{"formula": "Pb₃ZrHfSnO₉", "sg": "#8", "xc": "DFT-r2SCAN", "remark": "doubtful: it includes the strain energy of another functional's geometry", "formation energy from the elements [eV/atom]": -2.46}
{"formula": "YScAlN₃ (yttrium scandium aluminum nitride)", "sg": "#156", "case": "(112̄0) facet, 6.3 Å thick layer", "xc": "DFT-PBEsol", "CBM depth below vacuum [eV]": 2.06}
{"formula": "CsCl-type cesium iodide", "sg": "#221", "case": "(110) facet, 9.6 Å thick layer", "xc": "DFT-PBEsol", "CBM depth below vacuum [eV]": 1.55, "measured": "CsI (Pm-3m): electron affinity 0.1 eV"}
{"formula": "chalcopyrite copper indium telluride", "case": "(110) facet, 8.9 Å thick layer", "xc": "SevenNet-l3i5 (machine-learned potential)", "γ_surf [J m⁻²]": 0.26}
{"formula": "bcc indium", "case": "(001) facet, 7.4 Å thick layer", "xc": "DFT-PBE", "remark": "doubtful: it includes the strain energy of another functional's geometry", "γ_surf [J m⁻²]": 0.31, "measured": "In (I4/mmm): mean surface energy 0.674 J/m² (high temperature, near melting point)"}
{"formula": "TiVTe₄ (titanium vanadium telluride)", "sg": "#10", "case": "sheet, number of layers: 2", "xc": "PBE+D3(BJ)", "cleavage energy E_cl [J m⁻²]": 0.67}
{"formula": "Ag-In compound Ag₂In₃", "sg": "#164", "case": "(101̄0) facet, 4.1 Å thick layer", "xc": "DFT-PBE", "work function [eV]": 3.82}
{"formula": "rammelsbergite (NiAs2)", "sg": "Pnnm", "case": "(100) surface, 4.7 Å film", "xc": "DFT-r2SCAN", "work function [eV]": 4.88}
{"formula": "rock-salt CaSe", "sg": "Fm-3m", "case": "(001) surface, 8.8 Å film", "xc": "DFT-PBE", "CBM depth below vacuum [eV]": 2.50, "measured": "CaSe (Fm-3m): electron affinity 2.32 eV (temperature dependence of conductivity and thermionic emission)"}
{"formula": "CuPt-ordered Ga₂PAs", "case": "(112̄0) facet, 3.9 Å thick layer", "xc": "HSE06@PBE", "computed min. direct gap [eV]": 2.627, "measured": "GaP0.5As0.5 (alloy, F-43m): smallest direct gap 2.04 eV (polycrystal, 1e+17 carriers per cm³, 300 K, electroreflectance)"}
{"formula": "Al₂PAs", "sg": "#160", "case": "(112̄0) facet, 7.9 Å thick layer", "xc": "LAK", "CBM depth below vacuum [eV]": 4.02}
{"formula": "Al-Cu compound Al₂Cu", "case": "(110) film, around 12 angstroms thick, outermost aluminum swapped out for platinum", "xc": "revPBE", "work function [eV]": 4.58}
{"formula": "NbSiC2", "sg": "R3m", "case": "(11-20) surface, 9.6 Å film", "xc": "DFT-PBEsol", "D(E_F) [states/eV per atom]": 0.291}
{"formula": "Ta-V-W compound TaV₂W₃", "sg": "#65", "case": "(010) facet, 6.7 Å thick layer", "xc": "PET-OMat-S (machine-learned potential)", "γ_surf [J m⁻²]": 2.82}
{"formula": "Ba₂S₃ (barium sulfide)", "sg": "#109", "xc": "rSCAN", "remark": "doubtful: it includes the strain energy of another functional's geometry", "formation energy from the elements [eV/atom]": -1.92}
{"formula": "WHf₂TiO₈ (tungsten hafnium titanium oxide)", "sg": "#21", "xc": "DFT-r2SCAN", "remark": "doubtful: it includes the strain energy of another functional's geometry", "formation energy from the elements [eV/atom]": -3.19}